{"compound": "GeBiSbTe₄", "system": "2D form", "method": "DFT-PBE", "lattice constant a [Å]": 4.308, "mean distance to the nearest neighbour [Å]": 3.010, "height between the outermost atoms [Å]": 11.26}
{"compound": "Pt₃GeSi", "space_group": "Cmcm", "system": "under biaxial strain of -2% in the (001) plane", "method": "DFT-r2SCAN", "lattice constant a [Å]": 3.200, "lattice constant b [Å]": 12.06, "lattice constant c [Å]": 7.916, "density [g/cm³]": 14.91, "mean distance to the nearest neighbour [Å]": 2.503, "shortest distance from Ge to its first shell of neighbours [Å]": 2.529}
{"compound": "Ag₂S", "space_group": "Pn3̄m", "method": "DFT-PBEsol", "density [g/cm³]": 5.447, "mean distance to the nearest neighbour [Å]": 2.306, "lattice constant a [Å]": 5.326, "mean distance from the Ag site to its 2 nearest neighbours [Å]": 2.306, "measured": "Ag2S (P21/c): density 7.32 g/cm³ (293 K)"}
{"compound": "BiGaTe₃", "system": "2D form", "method": "rSCAN", "remark": "doubtful", "electron affinity [eV]": 4.06}
{"compound": "WMoS2Se2", "space_group": "P-6m2", "system": "+2% uniaxial strain along [1-100], other dimensions held", "method": "PBE+D3(BJ)", "energy relative to the unstrained cell [meV/atom]": 4.827, "uniaxial stress, positive in tension [GPa]": 4.081}
{"compound": "ordered Mg₀.₅Zn₀.₅O", "space_group": "R3̄m", "system": "under biaxial strain of -1.5% in the (0001) plane", "method": "rigid-ion Morse (force field)", "volume [Å³/atom]": 9.1}
{"compound": "MgZrTa₂O₈", "space_group": "Cm", "method": "DFT-PBE", "formation energy [eV/atom]": -2.88}
{"compound": "NbW₂MoTe₈", "space_group": "P6̄m2", "method": "DFT-PBEsol", "density of states within about 0.4 eV of the Fermi level [states/eV per atom]": 0.277}
{"compound": "Mg2Zn2S3Se", "space_group": "P3m1", "method": "LAK", "remark": "doubtful: the cell isn't fully relaxed", "hole mass (harmonic mean over directions) [m_e]": 0.508}
{"compound": "rhombohedral Sb₂Se₃", "space_group": "R3̄m", "method": "SevenNet-l3i5+D3(BJ) (machine-learned potential)", "volume [Å³/atom]": 25.9, "measured": "Sb2Se3 (Pnma): volume 27.09 Å³/atom (diffraction)"}
{"compound": "Bi2SeTe2", "space_group": "R3m", "method": "r2SCAN+D3(BJ)", "formation energy [eV/atom]": -0.31, "measured": "Bi2SeTe2 (R-3m): formation enthalpy -102 kJ/mol (at 298 K, by electromotive force measurements)"}
{"compound": "GaSb", "system": "under biaxial strain of +2% in the (001) plane", "method": "WC", "calculated band gap [eV]": 0.00, "measured": "unstrained GaSb (sphalerite, F-43m): band gap 0.68 eV (298 K)"}